Computed values

K2NiF4-type Sr$_{2}$RuO$_{4}$ by r²SCAN => cell volume per atom 13.6 Å^3/atom; vs observed: volume 13.55 Å³/atom (100 K, diffraction)
BaRh2Sn [P63/mmc] by PET-OMAD-S (machine-learned potential) => cell volume per atom 24.2 Å^3/atom
monoclinic Ba$_{6}$Ni$_{2}$S$_{3}$O$_{5}$ [C2] by PBEsol => cell volume per atom 22.2 Å^3/atom
Rb2MgCrH6 [P-3m1] by r²SCAN => cell volume per atom 15.9 Å^3/atom
orthorhombic Sn$_{3}$Ge$_{2}$ [Imma] by LDA => cell volume per atom 28.4 Å^3/atom
trigonal RbKCd$_{2}$P$_{2}$ [P$\bar{3}$m1] by PET-OMat-S (machine-learned potential) => cell volume per atom 30.1 Å^3/atom
trigonal SrNb$_{2}$O$_{6}$ [P$\bar{3}$1m] by MACE-MPA-0 (machine-learned potential) => cell volume per atom 15.0 Å^3/atom; vs observed: SrNb2O6 (P21/c): volume 13.18 Å³/atom (diffraction)
CsI4MgRb [I4mm, tetragonal] by PET-OMAD-S (machine-learned potential) => cell volume per atom 43.4 Å^3/atom
monoclinic AlGa$_{5}$PAs$_{2}$Sb$_{3}$ [Cm] by MACE-MPA-0 (machine-learned potential) => cell volume per atom 26.1 Å^3/atom
orthorhombic ScGaAl [Pnma] by r²SCAN => cell volume per atom 18.0 Å^3/atom
scheelite-type ZrSiO$_{4}$ by r²SCAN => cell volume per atom 9.9 Å^3/atom; vs observed: volume 9.81 Å³/atom (diffraction)
rhombohedral CsZnCdBO$_{3}$Cl$_{2}$ [R3] by PBEsol+D3 => cell volume per atom 23.7 Å^3/atom